{"formula": "AgPd2Se4", "sg": "I41/amd", "case": "Au_Ag, substitution level 1/4", "xc": "PBEsol", "substitution energy [eV]": 0.1}
{"formula": "Bi2YbO4Br", "sg": "P4/mmm", "case": "V_O^0, periodic cell with 32 atoms", "xc": "PBEsol", "density of states within about 0.4 eV of the Fermi energy [states/eV per atom]": 0.415}
{"formula": "AuNiSb", "sg": "F-43m", "case": "(110) surface, 10.6 Å film", "xc": "PBEsol", "γ_surf [J/m²]": 1.0}
{"formula": "CuAl2-type iron digermanide", "xc": "HSE06", "density of states within about 0.4 eV of the Fermi energy [states/eV per atom]": 0.259, "near-EF spin polarization [%]": 22.77, "maximum local spin moment [μB]": 2.687, "experiment": "ordered moment 1.2 μB (tetragonal Al2Cu type, for Fe)"}
{"formula": "In2SeS", "sg": "P2/m", "xc": "PET-OMAD-S (machine-learned potential)", "ΔHf [eV per atom]": -0.5}
{"formula": "Zn2HfMg", "sg": "Fm-3m", "xc": "PET-OMat-S (machine-learned potential)", "ΔHf [eV per atom]": -0.1}
{"formula": "AlB2-type ZrB2", "sg": "P6/mmm", "case": "Ru substituting for Zr, 1 in 8", "xc": "r2SCAN+SOC", "density of states within about 0.4 eV of the Fermi energy [states/eV per atom]": 0.226}
{"formula": "CuIrB", "sg": "Fdd2", "xc": "r2SCAN", "density of states within about 0.4 eV of the Fermi energy [states/eV per atom]": 0.214}
{"formula": "AlPt3Sc2", "sg": "R-3m", "case": "Al_Pt^0, 24-site supercell, all Δμ = 0 relative to the elemental phases", "xc": "PBEsol", "formation energy [eV]": 0.7}
{"formula": "V2Ga3Si", "sg": "Fdd2", "xc": "PBEsol", "remark": "doubtful: the reference from which the result counts may be unsound", "formation energy referenced to the Fddd phases of VGa2 and VSi2 [meV per atom]": -9.391}
{"formula": "Al3Ga2IrSc3", "sg": "P-62m", "xc": "PET-OMat-S (machine-learned potential)", "ΔHf [eV per atom]": -0.8}
{"formula": "Ir6Zr2HfSc3", "sg": "Cmmm", "xc": "LDA", "remark": "doubtful: it includes the strain energy of another functional's geometry", "ΔHf [eV per atom]": -0.9}